Computed values

Within r2SCAN+U, W12GaY11O48 (Cm) (remark: the magnetic order is undecided) is found to have a largest site-resolved magnetic moment of 0.45 μB, a magnetisation μ_0M of 0.00 T and an E(lowest non-FM order) − E(FM) of 0.0 meV per magnetic atom. CoMn4GeB2 (I4/mcm) was studied in revTPSS, where its largest site-resolved magnetic moment equals 2.22 μB, its magnetisation μ_0M equals 1.49 T, its magnitude of the spin polarization at the Fermi level equals 22 % and its E(lowest non-FM order) − E(FM) equals 42 meV per magnetic atom. Within r2SCAN, Nb8BeCa7F48 (P1) (remark: the magnetic order is undecided) is found to have a largest site-resolved magnetic moment of 0.55 μB, a magnetisation μ_0M of 0.08 T and an E(lowest non-FM order) − E(FM) of 0.0 meV per magnetic atom. FeTaB (P-62m) was studied in r2SCAN, where its largest site-resolved magnetic moment equals 1.64 μB, its magnetisation μ_0M equals 0.12 T, its magnitude of the spin polarization at the Fermi level equals 28 % and its E(lowest non-FM order) − E(FM) equals -107.4 meV per magnetic atom. Within r2SCAN, Ruddlesden-Popper CoSr2O4 (remark: the magnetic order is undecided) is found to have a largest site-resolved magnetic moment of 1.69 μB, a magnetisation μ_0M of 0.26 T, a magnitude of the spin polarization at the Fermi level of 66 % and an E(lowest non-FM order) − E(FM) of 0.0 meV per magnetic atom. Within r2SCAN, Ba3O8 (Pmmm) is found to have a largest site-resolved magnetic moment of 0.54 μB, a magnetisation μ_0M of 0.00 T and an E(lowest non-FM order) − E(FM) of -8 meV per magnetic atom. NbCo2Cs3N4 (P-1) was studied in r2SCAN, where its largest site-resolved magnetic moment equals 1.51 μB, its magnetisation μ_0M equals 0.00 T and its E(lowest non-FM order) − E(FM) equals -60.4 meV per magnetic atom. Within r2SCAN, D03 Fe3Co (Fm-3m) is found to have a largest site-resolved magnetic moment of 2.87 μB, a magnetisation μ_0M of 2.48 T, a magnitude of the spin polarization at the Fermi level of 21 % and an E(lowest non-FM order) − E(FM) of 290 meV per magnetic atom. As measured, Fe3Co (phase not stated) has a saturation magnetisation of 2.504 T (298 K). MoHf11N16 (P2) was studied in r2SCANh, where its largest site-resolved magnetic moment equals 1.00 μB and its magnetisation μ_0M equals 0.00 T. Within r2SCAN, PbGd8O13 (P21/m) (remark: the magnetic order is undecided) is found to have a largest site-resolved magnetic moment of 6.84 μB, a magnetisation μ_0M of 0.00 T and an E(lowest non-FM order) − E(FM) of -4.3 meV per magnetic atom. Within r2SCAN, Ba3NiNb2O9 (P-3m1) is found to have a largest site-resolved magnetic moment of 1.68 μB, a magnetisation μ_0M of 0.00 T and an E(lowest non-FM order) − E(FM) of -3 meV per magnetic atom. Measurements on it find an ordered moment of 1.81 μB (for Ni, 2 K, neutron powder diffraction) and a saturation moment per atom of 0.1467 μB (polycrystal, in a saturating field, 1.4 K, high-field DC magnetization). NiFeTe (R3m) was studied in r2SCAN, where its largest site-resolved magnetic moment equals 3.09 μB, its magnetisation μ_0M equals 0.00 T, its magnitude of the spin polarization at the Fermi level equals 0.00 % and its E(lowest non-FM order) − E(FM) equals -102 meV per magnetic atom. Within r2SCAN+rVV10, NaGe10MoTe8Se4 (P3m1) (remark: the magnetic order is undecided) is found to have a largest site-resolved magnetic moment of 2.17 μB, a magnetisation μ_0M of 0.06 T and an E(lowest non-FM order) − E(FM) of 0.0 meV per magnetic atom. Within r2SCAN, PuLuO4 (C2/m) is found to have a largest site-resolved magnetic moment of 2.87 μB, a magnetisation μ_0M of 0.48 T and an E(lowest non-FM order) − E(FM) of 1 meV per magnetic atom. Within HSE06, LiMn11Ge11O36C (P1) (remark: the magnetic order is undecided) is found to have a largest site-resolved magnetic moment of 4.23 μB, a magnetisation μ_0M of 0.07 T and an E(lowest non-FM order) − E(FM) of -18 meV per magnetic atom. Within r2SCAN, Al2CuLa3O9 (P-3c1) is found to have a largest site-resolved magnetic moment of 1.04 μB, a magnetisation μ_0M of 0.00 T and an E(lowest non-FM order) − E(FM) of -8 meV per magnetic atom. Within r2SCAN, Ni3Fe9Nb2P7 (P-6) (remark: the magnetic order is undecided) is found to have a largest site-resolved magnetic moment of 2.38 μB, a magnetisation μ_0M of 0.34 T and a magnitude of the spin polarization at the Fermi level of 32 %. Within HSE06, CrLiSiO4 (Pnma) (remark: the magnetic order is undecided) is found to have a largest site-resolved magnetic moment of 2.46 μB, a magnetisation μ_0M of 0.00 T and an E(lowest non-FM order) − E(FM) of -1 meV per magnetic atom. Within r2SCAN, Ag5Nb8O24 (P1) (remark: the magnetic order is undecided) is found to have a largest site-resolved magnetic moment of 0.40 μB, a magnetisation μ_0M of 0.07 T, a magnitude of the spin polarization at the Fermi level of 100 % and an E(lowest non-FM order) − E(FM) of 3 meV per magnetic atom. Within r2SCAN, NiFe2Si3 (P2_12_12_1) is found to have a largest site-resolved magnetic moment of 1.23 μB, a magnetisation μ_0M of 0.00 T, a magnitude of the spin polarization at the Fermi level of 0.00 % and an E(lowest non-FM order) − E(FM) of -8 meV per magnetic atom. Within r2SCAN+rVV10, Hg22Mg8AgGdTe32 (P-42m) (remark: the magnetic order is undecided) is found to have a largest site-resolved magnetic moment of 7.06 μB, a magnetisation μ_0M of 0.04 T and an E(lowest non-FM order) − E(FM) of 0.0 meV per magnetic atom. Hf24Ti7OsO64 (Cm) was studied in r2SCAN (remark: the magnetic order is undecided), where its largest site-resolved magnetic moment equals 0.93 μB and its magnetisation μ_0M equals 0.02 T. tetragonal Rh2CuO4 was studied in r2SCAN, where its largest site-resolved magnetic moment equals 0.43 μB, its magnetisation μ_0M equals 0.15 T, its magnitude of the spin polarization at the Fermi level equals 94 % and its E(lowest non-FM order) − E(FM) equals 11 meV per magnetic atom. In experiments on it, the ordered moment is 0.56 μB (for Cu, reduced by quantum fluctuations, at 4 K, by neutron diffraction, on a powder). Within r2SCAN, Gd2Pd2O7 (P21) (remark: the magnetic order is undecided) is found to have a largest site-resolved magnetic moment of 6.89 μB, a magnetisation μ_0M of 0.00 T and an E(lowest non-FM order) − E(FM) of 0.0 meV per magnetic atom. Within r2SCAN+U, Ba4HgFe3S8O32 (P-3) (remark: the magnetic order is undecided) is found to have a largest site-resolved magnetic moment of 3.49 μB, a magnetisation μ_0M of 0.07 T and an E(lowest non-FM order) − E(FM) of 0.0 meV per magnetic atom. Within r2SCAN, MnCoCd2Si2O10 (P-1) is found to have a largest site-resolved magnetic moment of 2.41 μB, a magnetisation μ_0M of 0.00 T and an E(lowest non-FM order) − E(FM) of -52 meV per magnetic atom. Within r2SCAN, Gd12Al12O35 (P1) (remark: the magnetic order is undecided) is found to have a largest site-resolved magnetic moment of 6.88 μB, a magnetisation μ_0M of 0.00 T and an E(lowest non-FM order) − E(FM) of -3 meV per magnetic atom. Within r2SCAN+U, Li16Ni4MoO32P7 (P1) (remark: the magnetic order is undecided) is found to have a largest site-resolved magnetic moment of 1.69 μB, a magnetisation μ_0M of 0.02 T and an E(lowest non-FM order) − E(FM) of -14 meV per magnetic atom. Ba4Ni2Ir3In (P2/m) was studied in r2SCAN (remark: the magnetic order is undecided), where its largest site-resolved magnetic moment equals 0.39 μB, its magnetisation μ_0M equals 0.00 T, its magnitude of the spin polarization at the Fermi level equals 11 % and its E(lowest non-FM order) − E(FM) equals 0.0 meV per magnetic atom. Within r2SCAN, MnCoSn (P4/nmm) (remark: the magnetic order is undecided) is found to have a largest site-resolved magnetic moment of 3.65 μB, a magnetisation μ_0M of 1.14 T, a magnitude of the spin polarization at the Fermi level of 11 % and an E(lowest non-FM order) − E(FM) of 3.3 meV per magnetic atom. Experimentally, MnCoSn (Ni2In type, P63/mmc) has a saturation moment per atom of 0.7 μB. VO2 (P-1) was studied in r2SCAN+U, where its largest site-resolved magnetic moment equals 0.83 μB, its magnetisation μ_0M equals 0.34 T and its E(lowest non-FM order) − E(FM) equals 2 meV per magnetic atom. Within r2SCAN+D4, V4Sb7Se17 (P1) (remark: the magnetic order is undecided) is found to have a largest site-resolved magnetic moment of 1.79 μB, a magnetisation μ_0M of 0.11 T and a magnitude of the spin polarization at the Fermi level of 73 %.